Q: What does r2SCAN+U give for CrAsO4 (Cmmm)?
A: The bulk modulus is 241 GPa.

Task: estimate the r2SCANh result for LiCuSe (P4/nmm).
Answer: volume 15.8 Å³ per atom

Task: estimate the r2SCAN meta-GGA result for Co3Zn (Pm-3m).
Answer: largest atomic moment 1.87 μB, magnetisation 1.34 T, size of the spin polarisation at Fermi level 67 % and lead of parallel spins over the best other order 107 meV per magnetic atom

Task: estimate the r2SCAN meta-GGA result for In3GaS4 (R3m).
Answer: formation energy -0.71 eV per atom

Task: estimate the r2SCAN meta-GGA result for PrYFe4 (F-43m) (remark: 4f moments left out).
Answer: net magnetic moment 1.32 μB per atom

Q: What does r2SCAN+U give for Na2NiF5 (C2/c)?
A: The calculated least direct gap is 1.90 eV.

Q: What does r2SCAN+U give for SrCrO2 (Cmcm)?
A: The formation energy is -2.40 eV per atom.

Q: What does r2SCAN+U give for LiNi2MnO4 (P2/c)?
A: The largest atomic moment is 3.44 μB, the magnetisation is 0.00 T and the lead of parallel spins over the best other order is -15 meV per magnetic atom.

Q: What does DFT (PBE) give for AgHgF8 (P-1)?
A: The density is 4.28 g/cm³ and the cohesive energy is 2.06 eV/atom.

Q: What does PBEsol+DMFT at 600 K with a fixed double counting, paramagnetic give for LaCoSi (P4/nmm) (double counting: fixed, kelvin: 600)?
A: The paramagnet's gap by DMFT is 0.0 eV, the mass enhancement by DMFT is 1.6, the electronic heat capacity coefficient γ by DMFT, per formula unit is 11.2 mJ/(mol K²), the paramagnet's largest lasting local moment along one axis by DMFT is 0.3 μB and the largest instantaneous local moment along one axis by DMFT is 1.42 μB.

Task: estimate the G₀W₀@r2SCAN result for Rb2S2 (Immm).
Answer: calculated excess of the least direct gap over the band gap by G0W0, before the exciton 0.24 eV

Task: estimate the r2SCAN+rVV10 result for Cs2InCl5 (Pnma).
Answer: volume 31.1 Å³ per atom

Task: estimate the the learned potential PET-MAD, at its own relaxed structure and not DFT's result for LaScO3 (Cmcm).
Answer: volume, as a learned potential alone relaxes it 13.24 Å³ per atom, formation energy, as a learned potential alone relaxes it -3.821 eV per atom and energy above rivals, as a learned potential alone relaxes it 31 meV per atom

Q: What does r2SCAN+rVV10 give for Rb2HfS3 (P6_3/mcm)?
A: The net magnetic moment is 0.00 μB per atom.

Q: What does r2SCAN meta-GGA give for YCrFeGe2 (I-4m2)?
A: The volume is 16.9 Å³ per atom.

Task: estimate the r2SCANh result for MgTiO2 (Cm).
Answer: calculated least direct gap 1.23 eV and density 4.53 g/cm³

Task: estimate the r2SCAN meta-GGA result for LiMnAs (P4222).
Answer: net magnetic moment 0.00 μB per atom

Q: What does HSE06 hybrid DFT give for Ti2SeS3 (Cm)?
A: The calculated band gap is 0.21 eV.

Task: estimate the r2SCAN+rVV10 result for BiBeCl5 (C2/c).
Answer: density 3.69 g/cm³ and cohesive energy 3.26 eV/atom

Q: What does r2SCAN+rVV10 give for CsK4Br5 (I4/mmm)?
A: The volume is 38.0 Å³ per atom.

Experiment gives SbF3 (Ama2) an optical gap of 4.3 eV (UV-vis-NIR absorption edge).
Task: estimate the DFT (PBE) result for SbF3 (R-3).
Answer: calculated band gap 4.98 eV

Task: estimate the r2SCAN meta-GGA result for Cs4Ni2O5 (C2/m).
Answer: formation energy -1.28 eV per atom

Task: estimate the DFT (PBE) result for LuNi4P2 (P4_2/mnm).
Answer: net magnetic moment 0.00 μB per atom

Task: estimate the r2SCAN+rVV10 result for Hg2O (P2/c).
Answer: volume 18.5 Å³ per atom